Computed values

Task: estimate the r2SCAN meta-GGA result for NaUO<sub>4</sub> in R-3m.
Answer: lowest ω<sub>opt</sub>(Γ) (< 0 if imaginary) 123.5 cm⁻¹

Q: What does SevenNet-0 (machine-learned potential) give for AsS<sub>2</sub> in R-3m (remark: doubtful: it includes the strain energy of another functional's geometry)?
A: The formation enthalpy is 0.03 eV atom⁻¹.

Q: What does r2SCAN meta-GGA give for Ba<sub>2</sub>CdN<sub>2</sub> in I4/mmm (+1% uniaxial strain along [110]) (remark: doubtful)?
A: The electron effective mass m* is 0.70 m0.

Task: estimate the MACE-MPA-0 (machine-learned potential) result for Cs2YInI6 in P4/mmm.
Answer: formation enthalpy -1.38 eV atom⁻¹

Task: estimate the DFT (PBEsol) result for Cs<sub>2</sub>H<sub>2</sub>SSe in P-1 (P-1 order with 100% unlike pairs).
Answer: atomic volume 31.0 Å3/atom

Q: What does HSE06+D3 give for C<sub>5</sub>H<sub>3</sub>I<sub>2</sub>N in Fmm2 (at 2 GPa)?
A: The lattice parameter a is 6.439 Å, the lattice parameter b is 16.57 Å, the unit-cell edge length c is 6.011 Å, the ρ is 3.428 g/cm^3, the average nearest-neighbour interatomic distance is 1.329 Å and the d<sub>min</sub>(I–first shell) is 2.090 Å.
In the lab, C5H3I2N (Fmm2) shows a = 6.804, b = 17.011, c = 6.196 Å (148 K, diffraction, on the paper's own axes).

Q: What does DFT (PBEsol) give for Co<sub>2</sub>Ir<sub>2</sub>NiAg in Amm2 (spins parallel)?
A: The atomic volume is 12.7 Å3/atom.

Q: What does optB88-vdW give for InSbSe<sub>2</sub> in R3m?
A: The electron effective mass m* is 0.22 m0.

Task: estimate the r2SCAN meta-GGA result for MgLaFe<sub>2</sub>Sb<sub>2</sub> in P-3m1.
Answer: net magnetization 0.83 μB per atom

Task: estimate the B1WC result for CaLa2ZrO6 in R3.
Answer: calculated smallest valence-to-conduction band gap at the same k-point 6.028 eV

Task: estimate the WC result for MoPF<sub>6</sub> in R-3.
Answer: net magnetization 0.38 μB per atom

Task: estimate the PET-OMAD-S (machine-learned potential) result for NaInAs in P-1 (remark: without LO-TO splitting).
Answer: highest Γ-point phonon frequency 192 cm⁻¹

Q: What does DFT (PBEsol) give for Nb2P in Pnma?
A: The ρ is 7.761 g/cm^3, the average nearest-neighbour interatomic distance is 2.514 Å, the lattice parameter a is 6.630 Å, the lattice parameter b is 3.425 Å, the unit-cell edge length c is 8.171 Å and the average distance from the Nb site to its first coordination shell is 2.892 Å.

Q: What does r2SCAN meta-GGA give for BeCu2ZrS4 in P1?
A: The atomic volume is 17.6 Å3/atom.

Q: What does DFT-LDA give for Na<sub>2</sub>H<sub>16</sub>SO<sub>12</sub> in P-1 (+2.25% biaxial strain in the (001) plane)?
A: The electron effective mass m* is 0.52 m0.

Q: What does r2SCAN meta-GGA give for VNi in Amm2?
A: The mean density of states in a window of roughly ±0.2 eV centred on E<sub>F</sub> is 1.363 states/eV per atom and the ΔE relative to the CsCl-type structure is -43.54 meV per atom.